{"compound": "B2 NiAl", "space_group": "Pm-3m", "system": "-0.8% uniaxial strain along [001]", "method": "DFT (PBE)", "mean atomic volume [Å³/atom]": 12.1, "expt.": "unstrained NiAl (Pm-3m): volume = 11.96 Å³/atom (diffraction)"}
{"compound": "CsLi3O2", "space_group": "P-3m1", "method": "DFT (PBE)", "mean atomic volume [Å³/atom]": 22.4}
{"compound": "Heusler MgNi₂In", "system": "biaxial ε_∥ = -1.5%, (001) plane", "method": "AM05", "mean atomic volume [Å³/atom]": 14.1}
{"compound": "rutile MgF2", "space_group": "P42/mnm", "system": "-1.2% biaxial strain in the (001) plane", "method": "PBE+D3", "mean atomic volume [Å³/atom]": 11.2, "expt.": "unstrained MgF2 (P42/mnm): volume = 10.73 Å³/atom (diffraction)"}
{"compound": "Hf₂NbVN₄", "space_group": "C2/m", "system": "uniaxial [010] strain of -1.6%", "method": "SevenNet-l3i5 (machine-learned potential)", "mean atomic volume [Å³/atom]": 10.8}
{"compound": "BiSbTe₃", "space_group": "R3m", "method": "r²SCAN+rVV10", "mean atomic volume [Å³/atom]": 34.0}
{"compound": "YAlBN3", "space_group": "P3m1", "method": "DFT (PBE)", "mean atomic volume [Å³/atom]": 11.5}
{"compound": "β-Sn3N4", "space_group": "P63/m", "method": "DFT (PBE)", "mean atomic volume [Å³/atom]": 17.2}
{"compound": "Na3SbS4", "space_group": "I-43m", "system": "at 1 GPa", "method": "PET-MAD-S 1.6 (machine-learned potential)", "mean atomic volume [Å³/atom]": 22.1, "expt.": "Na3SbS4 (P-421c) at ambient pressure: volume = 23.39 Å³/atom (diffraction)"}
{"compound": "Fe₃SnSi", "space_group": "R3m", "system": "biaxial ε_∥ = +2%, (0001) plane", "method": "PET-OMat-S (machine-learned potential)", "mean atomic volume [Å³/atom]": 14.8}
{"compound": "PdPt3SiGe3", "space_group": "Pm", "system": "+0.8% biaxial strain in the (010) plane", "method": "DFT (PBEsol)", "mean atomic volume [Å³/atom]": 15.9}
{"compound": "Nb₂W₂SSe₇", "space_group": "P3m1", "system": "pressurized to 4 GPa", "method": "DFT-LDA", "mean atomic volume [Å³/atom]": 18.6}
{"compound": "Ti3CN2", "space_group": "Immm", "system": "+2.4% biaxial strain in the (010) plane", "method": "DFT (PBEsol)", "mean atomic volume [Å³/atom]": 9.9}
{"compound": "NiAs-type nickel monosulfide", "method": "MACE-MPA-0 (machine-learned potential)", "mean atomic volume [Å³/atom]": 13.5, "expt.": "volume = 13.60 Å³/atom (diffraction)"}
{"compound": "zinc blende tin monocarbide", "method": "RPBE", "mean atomic volume [Å³/atom]": 16.7}
{"compound": "Fe₃CoNi", "space_group": "R3m", "method": "MACE-MPA-0 (machine-learned potential)", "mean atomic volume [Å³/atom]": 11.7}
{"compound": "GaHg", "space_group": "P213", "system": "+2% uniaxial strain along [001]", "method": "PET-OMAD-S (machine-learned potential)", "remark": "doubtful", "mean atomic volume [Å³/atom]": 21.1}
{"compound": "SiO₂ (silicon dioxide)", "space_group": "I4₁/amd", "method": "revPBE", "mean atomic volume [Å³/atom]": 8.9, "expt.": "SiO2 (P3121): volume = 12.58 Å³/atom (diffraction)"}
{"compound": "CuPbSTe", "space_group": "R3m", "method": "rev-vdW-DF2", "mean atomic volume [Å³/atom]": 24.9}
{"compound": "Be3B2O6", "space_group": "P42/mnm", "system": "-2% uniaxial strain along [100]", "method": "DFT (PBEsol)", "mean atomic volume [Å³/atom]": 6.9}
{"compound": "GaAlP₂", "space_group": "P3m1", "method": "GFN1-xTB (tight binding)", "mean atomic volume [Å³/atom]": 22.0}
{"compound": "rock salt gallium(III) nitride", "space_group": "Fm-3m", "method": "DFT (PBE)", "mean atomic volume [Å³/atom]": 9.8, "expt.": "GaN (P63mc): volume = 11.52 Å³/atom (diffraction)"}
{"compound": "Li₄CuAsF₃", "space_group": "P6/mmm", "system": "uniaxial [0001] strain of +0.75%", "method": "PET-OMat-S (machine-learned potential)", "mean atomic volume [Å³/atom]": 13.3}
{"compound": "Sc2Al3B3N8", "space_group": "Pm", "system": "at 4 GPa", "method": "MACE-MPA-0 (machine-learned potential)", "mean atomic volume [Å³/atom]": 9.3}
{"compound": "alpha-Ga₄GeO₈", "space_group": "C2/m", "system": "pressurized to 12 GPa", "method": "BLYP", "mean atomic volume [Å³/atom]": 10.8, "expt.": "Ga4GeO8 (C2/m) at ambient pressure: volume = 10.84 Å³/atom (diffraction)"}
{"compound": "MoReS4", "space_group": "C2/m", "system": "-1% uniaxial strain along [001]", "method": "PBE+D3(BJ)", "mean atomic volume [Å³/atom]": 16.9}
{"compound": "Zn₂GeHfO₆", "space_group": "R3", "method": "PET-OMat-S+D3(BJ) (machine-learned potential)", "mean atomic volume [Å³/atom]": 10.8}
{"compound": "SiC (carborundum)", "space_group": "Cm", "method": "GFN1-xTB (tight binding)", "mean atomic volume [Å³/atom]": 11.6, "expt.": "SiC (R3m): volume = 10.34 Å³/atom (diffraction)"}
{"compound": "wurtzite indium(III) nitride", "space_group": "P6₃mc", "system": "biaxial ε_∥ = -1.5%, (10-10) plane", "method": "DFT (PBEsol)", "mean atomic volume [Å³/atom]": 15.3, "expt.": "unstrained InN (P63mc): volume = 15.39 Å³/atom (diffraction)"}
{"compound": "PdNiGeSi", "space_group": "Pm", "system": "uniaxial [100] strain of +2.4%", "method": "r2SCAN meta-GGA", "mean atomic volume [Å³/atom]": 14.0}
{"compound": "Zr5CuSn3", "space_group": "P63/mcm", "system": "-2% uniaxial strain along [11-20]", "method": "PET-OMAD-S (machine-learned potential)", "mean atomic volume [Å³/atom]": 20.3}
{"compound": "NbN (niobium mononitride)", "space_group": "I4₁md", "system": "biaxial ε_∥ = -2.25%, (001) plane", "method": "PET-OMAD-S (machine-learned potential)", "mean atomic volume [Å³/atom]": 10.3, "expt.": "unstrained NbN (Fm-3m): volume = 10.52 Å³/atom (diffraction)"}